Simulation summary

* CdZnSSe [R3m]: r2SCAN cell volume per atom 24.0 Å³ per atom
* H4NF [#186]: PET-MAD-S 1.6 (machine-learned potential) cell volume per atom 10.0 Å³ per atom; vs measured: volume = 10.17 Å³/atom (diffraction)
* Rh3AgB4 [#25]: PET-OMAD-S (machine-learned potential) (remark: doubtful: it relaxed to a cell whose proportions differ from the given one's by over 8%) cell volume per atom 10.3 Å³ per atom
* LiRhNiBi [#216]: PBE cell volume per atom 15.5 Å³ per atom
* NaBiS2 [I41/amd]: PBE+D3(BJ) cell volume per atom 22.7 Å³ per atom
* Y2AgGa [#123], 6 GPa: LAK cell volume per atom 22.7 Å³ per atom
* Li3Sn2Bi2 [#12]: PET-MAD-S 1.6 (machine-learned potential) cell volume per atom 25.6 Å³ per atom
* ordered YSc0.5In0.5N2 [#12], -1.2% [001] uniaxial strain: PBEsol cell volume per atom 13.0 Å³ per atom
* AlBNP [#156]: SevenNet-0 (machine-learned potential) cell volume per atom 11.6 Å³ per atom
* TlBiOSe [#12]: MACE-MPA-0 (machine-learned potential) cell volume per atom 24.7 Å³ per atom
* GeSc2Se2Te2 [#44]: PBEsol cell volume per atom 25.4 Å³ per atom
* ordered Ga0.5Al0.5As0.5Sb0.5 [#160], biaxially strained by +1.6% in the (0001) plane: PBE cell volume per atom 27.7 Å³ per atom
* PrNi2B2C [#139], biaxially strained by +1.2% in the (110) plane: SevenNet-0 (machine-learned potential) cell volume per atom 11.7 Å³ per atom
* HfZr5N6 [#12], biaxially strained by -0.75% in the (010) plane: PET-OMAD-S (machine-learned potential) cell volume per atom 11.6 Å³ per atom
* SrCo5In [R-3m]: PBE cell volume per atom 15.7 Å³ per atom
* ordered MoS0.5Se1.5 [#164]: GFN1-xTB (tight binding) (remark: doubtful: it relaxed to a cell whose proportions differ from the given one's by over 8%) cell volume per atom 19.6 Å³ per atom
* Pt3PdGeSi3 [#6], biaxially strained by +3% in the (100) plane: PBEsol cell volume per atom 15.6 Å³ per atom
* chalcopyrite CuAlSe2 [#122]: PBEsol cell volume per atom 21.4 Å³ per atom; vs measured: volume = 21.54 Å³/atom (diffraction)
* ordered Sn0.25Si0.25Ge0.5 [#156]: PBEsol cell volume per atom 24.9 Å³ per atom
* Co5Ag6Au [#156]: PBE cell volume per atom 15.1 Å³ per atom
* AuTe2I [Pmma]: SCAN cell volume per atom 31.2 Å³ per atom; vs measured: volume = 30.24 Å³/atom (diffraction)
* LaYSc2O6 [#121], biaxially strained by +0.5% in the (110) plane: MACE-MPA-0 (machine-learned potential) cell volume per atom 13.1 Å³ per atom
* TlAgSe [#123], 15 GPa: WC cell volume per atom 22.8 Å³ per atom; vs measured: TlAgSe (Pnma) at ambient pressure: volume = 25.11 Å³/atom (diffraction)
* CdZnC4N4S4 [I-4], -1.2% biaxial strain in the (001) plane: PBEsol cell volume per atom 20.3 Å³ per atom
* CoPd3GeSi3 [#6], 8 GPa: optB86b-vdW cell volume per atom 13.7 Å³ per atom
* vacancy-ordered double perovskite Cs2SnI6: r2SCAN+SOC cell volume per atom 46.2 Å³ per atom; vs measured: volume = 43.67 Å³/atom (293 K, diffraction)
* ordered PtGe0.5Si0.5 [#26], biaxially strained by +1% in the (001) plane: PET-OMat-S (machine-learned potential) cell volume per atom 16.2 Å³ per atom
* Ni2In-type Co2Ge, 5 GPa: rev-vdW-DF2 cell volume per atom 11.3 Å³ per atom
* C15 ScCo2: PBE (remark: doubtful) cell volume per atom 13.6 Å³ per atom; vs measured: volume = 13.63 Å³/atom (diffraction)
* Bi2YAlO6 [#123]: PBEsol cell volume per atom 13.2 Å³ per atom
* ZnAl2Se4 [Fd-3m]: PET-OMat-S (machine-learned potential) cell volume per atom 21.8 Å³ per atom; vs measured: ZnAl2Se4 (I-4): volume = 23.58 Å³/atom (diffraction)
* SnMoO5 [#38]: r2SCAN+D3(BJ) cell volume per atom 13.8 Å³ per atom